Simulation summary

When VCr3 (Immm) is calculated with DFT-PBEsol, the density of states within about 0.2 eV of the Fermi level is 0.535 states/eV per atom, the mean Fermi velocity is 5.370 10⁵ m/s, the shear modulus (Hill average) is 112.0 GPa, the Young's modulus (Hill average) is 294.1 GPa, the Poisson's ratio (Hill average) is 0.312 and the longitudinal speed of sound in a polycrystal is 7.420 km/s.
When ScBiSe$_3$ (No. 11) is calculated with optB88-vdW, the electron effective mass is 0.58 m_e.
When NiAuTe (No. 216) is calculated with hybrid DFT (HSE06), the calculated band gap is 0.00 eV.
We ran DFT-PBEsol on In$_3$GaP$_2$Sb$_2$ (No. 5) (biaxially strained by +2% in the (100) plane) and found that its volume is 28.6 Å³/atom.
We ran LAK on niobium diboride (NbB$_2$) (No. 141) and found that its volume is 9.4 Å³/atom.
When SrCa$_2$Ga$_4$ (No. 71) (biaxially strained by +1.2% in the (001) plane) is calculated with DFT-PBEsol (remark: doubtful: the k-mesh, or the interpolation on it, may be too coarse; without LO-TO splitting), the highest zone-center phonon is 205 cm-1.
When AlLaCu (No. 129) is calculated with hybrid DFT (HSE06), the elastic constant C33 is 33.84 GPa, the elastic constant C44 is 16.60 GPa and the Poisson's ratio (Hill average) is 0.252.
When indium tantalate (InTaO$_4$) (No. 88) (keeping the BiTaO$_4$ lattice) is calculated with evGW@r2SCAN, the calculated smallest direct gap is 4.084 eV.
We ran HSE06+D3 on InGaS$_3$ (No. 36) and found that its calculated band gap is 2.91 eV. When InGaS3 (P61) is measured, the band gap is 2.73 eV (imaging spectroscopic ellipsometry).
We ran DFT (LDA) on Rb2AuF (R-3m) and found that its electron effective mass is 0.42 m_e.
When ZrTa$_3$Si$_4$Te$_4$ (No. 107) (biaxially strained by -1.2% in the (001) plane) is calculated with r2SCAN+D3(BJ)-ATM+SOC, the volume is 21.1 Å³/atom.
When Cu$_2$GaPSe$_4$ (No. 121) is calculated with DFT-PBEsol, the formation energy is -0.13 eV/atom.
We ran PET-OMAD-S (machine-learned potential) on Zn4Pt2GaSi (P-6m2) and found that its lowest optical phonon at the zone centre (negative if imaginary) is -30.28 cm⁻¹.
When KTlCu$_2$Br$_4$ (No. 23) is calculated with DFT (LDA), the volume is 27.3 Å³/atom.
When full-Heusler TiFe$_2$Ge (keeping the TiFe$_2$Si lattice) is calculated with DFT (LDA) (remark: doubtful: the gap is so narrow that the bands may be crossed or inverted), the calculated smallest direct gap is 0.112 eV.
We ran MACE-MPA-0 (machine-learned potential) on LaIr2Zn2 (I4/mmm) and found that its elastic constant C44 is 2.83 GPa and its Poisson's ratio (Hill average) is 0.452.
When 2H-YCuO$_2$ (No. 194) (ε_[0001] = -1.6%, uniaxial) is calculated with hybrid DFT (HSE06), the calculated smallest direct gap is 4.016 eV, the energy relative to the unstrained cell is 2.794 meV/atom and the uniaxial stress, positive in tension is -3.618 GPa.
We ran DFT-PBEsol on MgNi$_2$Al (No. 123) (ε_[110] = +0.75%, uniaxial) (remark: without LO-TO splitting) and found that its highest zone-center phonon is 329 cm-1.
We ran DFT (r2SCAN) on scheelite-type scandium vanadate (No. 88) (biaxially strained by -0.75% in the (001) plane) and found that its strain normal to the (001) plane is 0.725 %.
When TeAsI (No. 11) is calculated with HSE06+D3(BJ), the calculated band gap is 1.24 eV.
When Lu2AsBi (R-3m) (+2.4% biaxial strain in the (0001) plane) is calculated with hybrid DFT (HSE06), the volume is 27.1 Å³/atom.
We ran DFT-PBEsol on Hf$_4$AgCu (No. 123) and found that its density of states within about 0.2 eV of the Fermi level is 0.523 states/eV per atom, its shear modulus (Hill average) is 57.26 GPa, its Young's modulus (Hill average) is 149.4 GPa, its elastic constant C11 is 206.8 GPa, its elastic constant C12 is 72.63 GPa and its elastic constant C13 is 105.5 GPa.
When TaMoRu3Ag3 (P-6m2) is calculated with DFT (r2SCAN), the volume is 15.3 Å³/atom.
We ran HISS on TlScF$_6$ (No. 148) (pressure: 15 GPa) and found that its lowest optical phonon at the zone centre (negative if imaginary) is 23.23 cm⁻¹.
We ran hybrid DFT (HSE06) on AuCu$_2$PSe$_4$ (No. 121) and found that its formation energy is -0.18 eV/atom.
When Cd$_5$S$_2$Te$_3$ (No. 160) is calculated with PET-OMat-S (machine-learned potential), the formation energy is -0.49 eV/atom.
We ran DFT (LDA) on BaSrZnWO$_6$ (No. 216) and found that its lowest optical phonon at the zone centre (negative if imaginary) is -78.98 cm⁻¹.
When Ba$_2$SrAs$_2$ (No. 164) is calculated with hybrid DFT (HSE06), the calculated band gap is 0.95 eV.
We ran HSEsol on Ga$_3$PAsBi (No. 44) and found that its calculated smallest direct gap is 0.213 eV.
When Ga$_2$AlP$_2$Sb (No. 8) is calculated with DFT (LDA) (remark: doubtful), the hole mass (harmonic mean over directions) is 0.187 m_e.
When CsRb$_3$K$_2$As$_2$ (No. 156) (ε = +2% along [0001], all other strain components zero) is calculated with DFT (r2SCAN), the energy relative to the unstrained cell is 1.195 meV/atom and the uniaxial stress, positive in tension is 0.437 GPa.
We ran DFT-PBEsol on Sn4Ge2SeTe5 (P3m1) and found that its shear modulus (Hill average) is 27.53 GPa, its Young's modulus (Hill average) is 68.05 GPa, its elastic constant C11 is 89.19 GPa, its elastic constant C12 is 20.02 GPa and its elastic constant C13 is 29.46 GPa.